## LiSrAlF6 in P-31c, on the lattice of LiCaAlF6
PBE results
remark: doubtful
orientationally averaged effective hole mass (harmonic average): 4.572 m_e

## MnPdCoCu5 in Pmm2, no. 25
PBE results
calculated bandgap energy: 0.0 eV

## Hf2VPtSi4 in Pm, no. 6, +1% axial strain in the [100] direction
r2SCAN results
longest center-to-vertex distance in the V coordination polyhedron: 3.140 Å
average lateral strain: -0.343 %

## LaNiGa2 in Cmmm, no. 65, P = 12 GPa
PET-OMAD-S (machine-learned potential) results
V/N: 17 Å³/atom

## Hf3Mo2N5 in R-3m, no. 166
PET-OMat-S (machine-learned potential) results
bulk modulus: 268 GPa

## InCu2BiSb2 in R3m, no. 160
PET-OMat-S (machine-learned potential) results
lowest zone-center optical phonon frequency (negative if imaginary): 34.42 cm-1

## CuGaC2O6 in R-3
MACE-MPA-0 (machine-learned potential) results
c11: 188.6 GPa
c12: 81.95 GPa
c13: 50.53 GPa
c33: 111.3 GPa
c44: -5.38 GPa

## K5NaSe3 in P-62m, no. 189
r2SCAN results
a-axis length: 8.931 Å
c-axis lattice parameter: 4.742 Å
volumetric mass density: 2.309 g cm⁻³
avg. NN distance rNN: 3.074 Å

## CuPt-ordered GaP0.5As0.5 in R3m, no. 160, -2% axial strain in the [11-20] direction
PBE results
V/N: 22 Å³/atom

## Al2PAs in R3m, +2% biaxial strain in the (0001) plane
PBE results
V/N: 23 Å³/atom

## HfO2 in Pca2_1, no. 29, -1% axial strain in the [100] direction
WC results
calculated lowest direct bandgap: 4.633 eV
measured: unstrained HfO2 (phase not stated): smallest direct gap = 5.9 eV

## MgCu2HfO4 in P-6m2, no. 187
MS2 results
remark: doubtful
density of states N(E) averaged over approximately EF ± 0.2 eV: 0.484 states/eV per atom

## ordered Ga1.5Al0.5O3 in R32, no. 155, ordered, space group R32, 50% unlike pairs
PBE results
energy relative to the R3 ordering: 6.070 meV/atom

## CoNi3Si8 in P4/mmm, no. 123, +2% isotropic strain within the (001) plane
PBE results
density of states N(E) averaged over approximately EF ± 0.4 eV: 0.227 states/eV per atom
strain energy Es: 6.090 meV/atom
average in-plane stress (σxx + σyy)/2 (tensile > 0): 3.805 GPa

## ordered In0.4Ga0.6As in R3m, no. 160
r2SCAN results
volumetric mass density: 5.395 g cm⁻³
avg. NN distance rNN: 2.499 Å
a-axis length: 4.132 Å
c-axis lattice parameter: 50.80 Å
⟨d⟩ from the As site to its 4 NNs: 2.535 Å

## GaVC2 in P3m1, no. 156, +1.2% isotropic strain within the (0001) plane
r2SCAN results
density of states N(E) averaged over approximately EF ± 0.2 eV: 0.267 states/eV per atom

## Cd2PdIn in F-43m, no. 216
WC results
V/N: 19 Å³/atom

## MgZn3S4 in P-43m, -0.5% biaxial strain in the (111) plane
PBE results
calculated lowest direct bandgap: 2.280 eV
measured: Zn0.75Mg0.25S (alloy, P63mc): band gap = 3.95 eV (film, 300 K, optical transmission)

## GeSi2N4 in P2_1/m, no. 11, +1.6% axial strain in the [001] direction
PBE results
orientationally averaged effective hole mass (harmonic average): 1.203 m_e
strain energy Es: 2.487 meV/atom
uniaxial stress (tension positive): 4.566 GPa

## ordered Si0.5Sn0.5 in Fmmm, no. 69, -2.4% isotropic strain within the (010) plane
PBEsol results
lowest zone-center optical phonon frequency (negative if imaginary): 55.77 cm-1

## V2S5 in Pbam, at 10 GPa
PBE results
density of states N(E) averaged over approximately EF ± 0.4 eV: 0.562 states/eV per atom
spin polarisation in the vicinity of the Fermi level: 21.50 %
largest on-site spin moment: 0.856 μ_B

## MgAgAs-type TiPtGe
PET-MAD-S 1.6 (machine-learned potential) results
enthalpy of formation: -1.0 eV atom⁻¹

## VSnSSe3 in Pm, no. 6, with the lattice vectors of VPtSSe3
PBE+D3(BJ) results
net spin moment: 0.2 μB per atom

## ordered Cd0.5Zn0.5O in P-4m2, no. 115
PET-OMat-S+D3(BJ) (machine-learned potential) results
V/N: 14 Å³/atom